Task: estimate the DFT (r2SCAN) result for Cu2MgSiSe2S2 (C2, #5) (evaluated at temperature T = 300 K).
Answer: phonon thermal conductivity (κph) 4.5 W/(m K), kL (no isotope scattering) 4.6 W/(m K), lattice thermal conductivity at a grain size of 100 nm 2.0 W/(m K), phononic thermal diffusivity 2.5 mm²/s, constant-volume heat capacity 1.84 MJ/(m³ K) and anharmonic phonon line width in % of frequency (heat-capacity-weighted average) 2.8

Q: What does r2SCAN+rVV10 give for Ba2CaSe3 (P-3m1, #164) (evaluated at temperature T = 300 K)?
A: The phonon thermal conductivity (κph) is 3.9 W/(m K), the kL (no isotope scattering) is 4.0 W/(m K), the lattice thermal conductivity at a grain size of 100 nm is 2.8 W/(m K), the phononic thermal diffusivity is 3.2 mm²/s, the constant-volume heat capacity is 1.24 MJ/(m³ K) and the anharmonic phonon line width in % of frequency (heat-capacity-weighted average) is 1.2.

Q: What does r2SCAN+rVV10 give for ZnIn2Se2S2 (C2, #5) (evaluated at temperature T = 300 K)?
A: The phononic part of the thermal conductivity for heat flow along the crystallographic a axis is 6.3 W/(m K), the LTC along the b-axis is 6.1 W/(m K) and the lattice part of the thermal conductivity along c is 5.8 W/(m K).

Task: estimate the DFT (r2SCAN) result for barium zinc niobium oxide (Ba3ZnNb2O9) (P-3m1, #164) (evaluated at temperature T = 600 K).
Answer: phonon thermal conductivity (κph) 2.2 W/(m K), kL (no isotope scattering) 2.2 W/(m K), lattice thermal conductivity at a grain size of 100 nm 2.0 W/(m K), phononic thermal diffusivity 0.79 mm²/s, constant-volume heat capacity 2.85 MJ/(m³ K) and anharmonic phonon line width in % of frequency (heat-capacity-weighted average) 5.7

Task: estimate the r2SCAN+U result for ZnMnTi2O6 (R3, #146) (evaluated at temperature T = 300 K).
Answer: phonon thermal conductivity (κph) 5.5 W/(m K), kL (no isotope scattering) 5.5 W/(m K), lattice thermal conductivity at a grain size of 100 nm 3.8 W/(m K), phononic thermal diffusivity 1.8 mm²/s, constant-volume heat capacity 2.99 MJ/(m³ K) and anharmonic phonon line width in % of frequency (heat-capacity-weighted average) 3.0

Task: estimate the DFT (r2SCAN) result for copper zinc tin sulphide (Cu2ZnSnS4) (I-42m, #121) (evaluated at temperature T = 300 K).
Answer: phonon thermal conductivity (κph) 9.8 W/(m K), kL (no isotope scattering) 9.9 W/(m K), lattice thermal conductivity at a grain size of 100 nm 4.1 W/(m K), phononic thermal diffusivity 5.1 mm²/s, constant-volume heat capacity 1.91 MJ/(m³ K) and anharmonic phonon line width in % of frequency (heat-capacity-weighted average) 2.0
Measurements on it find a thermal conductivity of 3 W/(m K) (300 K, measured total conductivity of a poor electrical conductor).

Q: What does r2SCAN+rVV10 give for Sr2SnS4 (Ama2, #40) (evaluated at temperature T = 300 K)?
A: The phonon thermal conductivity (κph) is 0.69 W/(m K), the kL (no isotope scattering) is 0.69 W/(m K), the lattice thermal conductivity at a grain size of 100 nm is 0.60 W/(m K), the phononic thermal diffusivity is 0.48 mm²/s, the constant-volume heat capacity is 1.44 MJ/(m³ K) and the anharmonic phonon line width in % of frequency (heat-capacity-weighted average) is 4.1.

Q: What does DFT (r2SCAN) give for Mg5CdO6 (C2/m, #12) (evaluated at temperature T = 600 K)?
A: The phonon thermal conductivity (κph) is 4.6 W/(m K), the kL (no isotope scattering) is 4.7 W/(m K), the lattice thermal conductivity at a grain size of 100 nm is 3.6 W/(m K), the phononic thermal diffusivity is 1.2 mm²/s, the constant-volume heat capacity is 3.87 MJ/(m³ K) and the anharmonic phonon line width in % of frequency (heat-capacity-weighted average) is 4.0.